Calculated properties

## Cs<sub>2</sub>Li<sub>3</sub>In<sub>3</sub>O<sub>7</sub> [P31m, No. 157]
DFT (r2SCAN) results
calculated minimum direct band gap: 2.79 eV

## GdAlO<sub>3</sub> (gadolinium aluminate) [R-3c, No. 167]
DFT (r2SCAN) results
calculated density: 7.50 g/cm³
energy above the convex hull of competing phases: 10 meV atom⁻¹
E<sub>coh</sub>: 6.80 eV per atom
experiment: GdAlO3 (perovskite, Pnma): density = 7.44 g/cm³

## YCuTe<sub>2</sub> [Pnma, No. 62]
DFT (r2SCAN) results
volume: 28 Å^3/atom

## YPt<sub>2</sub>Si [Cmcm, No. 63]
DFT (r2SCAN) results
calculated density: 12.16 g/cm³
energy above the convex hull of competing phases: 18 meV atom⁻¹
E<sub>coh</sub>: 6.26 eV per atom
electronic density of states at the Fermi level N(E<sub>F</sub>): 0.29 per eV per atom

## KNa(BF4)2 [R32]
hybrid DFT (HSE06) results
calculated minimum direct band gap: 10.10 eV
calculated density: 2.35 g/cm³
energy above the convex hull of competing phases: 8 meV atom⁻¹

## SrEu(CO3)2 [P3m1]
r2SCAN+rVV10 results
ΔH<sub>f</sub>: -2.4 eV per atom

## Mn2Fe2SiP [P21/m]
DFT (r2SCAN) results
volume: 12 Å^3/atom

## Cd(VO)2(PO4)2 [Fdd2]
r2SCAN+U results
volume: 11 Å^3/atom
experiment: volume = 10.93 Å³/atom (diffraction)

## NaBH<sub>4</sub> (sodium borohydride) [P6<sub>3</sub>mc, No. 186]
DFT-PBE results
magnetization M: 0.0 μB/atom

## In<sub>2</sub>Te<sub>3</sub> (indium(III) telluride) [Cc, No. 9]
hybrid DFT (HSE06) results
ΔH<sub>f</sub>: -0.4 eV per atom
experiment: In2Te3 (F-43m): formation enthalpy = -192 kJ/mol, or -0.398 eV/atom

## GeAs<sub>2</sub>Te<sub>4</sub> [R-3m, No. 166]
r2SCAN with spin-orbit coupling results
signed inversion gap at the r2SCAN level (positive if normal, negative if inverted): 0.12 eV

## YCrF<sub>6</sub> [R-3, No. 148]
DFT (r2SCAN) results
magnetization M: 0.0 μB/atom

## ottemannite tin sesquisulfide, start: r²SCAN
GW (G0W0 from r2SCAN) results
calculated VBM–CBM gap: 1.5 eV
experiment: band gap = 1.09 eV

## TlRhSnBr<sub>6</sub> [C2, No. 5]
vdW-DF-cx results
volume: 29 Å^3/atom

## La(SeO<sub>4</sub>)Br [C2/m, No. 12]
DD-RSH-CAM with spin-orbit coupling results
calculated E<sub>g</sub>^dir − E<sub>g</sub> (DD-RSH-CAM): 0.02 eV

## Na<sub>3</sub>Fe<sub>6</sub>O<sub>10</sub> [Cm, No. 8]
r2SCAN+U results
remark: the magnetic order is undecided
maximum on-site magnetic moment: 4.01 μB
magnetic polarization J: 0.19 T
absolute DOS spin polarization at E<sub>F</sub>: 14 %
lowest energy among non-FM spin configurations, referenced to FM: -50 meV per magnetic atom

## MgCrF4 [Cc]
r2SCAN+U results
calculated density: 3.59 g/cm³

## PdSe2Cl6 [C2/c]
r2SCAN+rVV10 results
calculated VBM–CBM gap: 1.7 eV

## ScTi<sub>2</sub>H<sub>4</sub> [Fd-3m, No. 227]
DFT-PBEsol results
maximum on-site magnetic moment: 0.12 μB
magnetic polarization J: 0.17 T
absolute DOS spin polarization at E<sub>F</sub>: 86 %
lowest energy among non-FM spin configurations, referenced to FM: 11 meV per magnetic atom

## Gd2Bi [P4/nmm]
DFT (r2SCAN) results
shear modulus G: 28 GPa
E-modulus: 72 GPa

## Ba<sub>2</sub>BeH<sub>6</sub> [C2, No. 5]
DFT (r2SCAN) results
magnetization M: 0.0 μB/atom

## RbAu3Se2 [P-3m1]
hybrid DFT (HSE06) results
calculated VBM–CBM gap: 2.6 eV

## MnTaNbO<sub>6</sub> [P4<sub>2</sub>nm, No. 102]
r2SCAN+U results
calculated minimum direct band gap: 1.91 eV

## BaLu<sub>2</sub>NiO<sub>5</sub> [Immm, No. 71]
r2SCAN+U results
calculated VBM–CBM gap: 2.8 eV

## Ti2FeRu5B2 [P4/mbm]
DFT (r2SCAN) results
ΔH<sub>f</sub>: -0.5 eV per atom

## Ba2PbHfO6 [P4/mbm]
hybrid DFT (HSE06) results
volume: 15 Å^3/atom

## HgMoO<sub>4</sub> (mercury(II) molybdate) [C2/c, No. 15]
r2SCANh results
volume: 14 Å^3/atom
experiment: volume = 13.58 Å³/atom (diffraction)

## LaAgBiSb [P4/nmm, No. 129]
DFT (r2SCAN) results
volume: 28 Å^3/atom

## MnFeScO₄ [Imma, orthorhombic]
DFT (r2SCAN) results
calculated density: 4.54 g/cm³
energy above the convex hull of competing phases: 20 meV atom⁻¹
E<sub>coh</sub>: 5.86 eV per atom

## filled skutterudite BaIr<sub>4</sub>As<sub>12</sub>
DFT (r2SCAN) results
ΔH<sub>f</sub>: -0.5 eV per atom

## Ba<sub>2</sub>GdWO<sub>6</sub> [R-3, No. 148]
r2SCAN+U results
remark: the magnetic order is undecided
magnetization M: 0.6 μB/atom

## MnBO<sub>3</sub> [C2/c, No. 15]
PBE+U results
volume: 10 Å^3/atom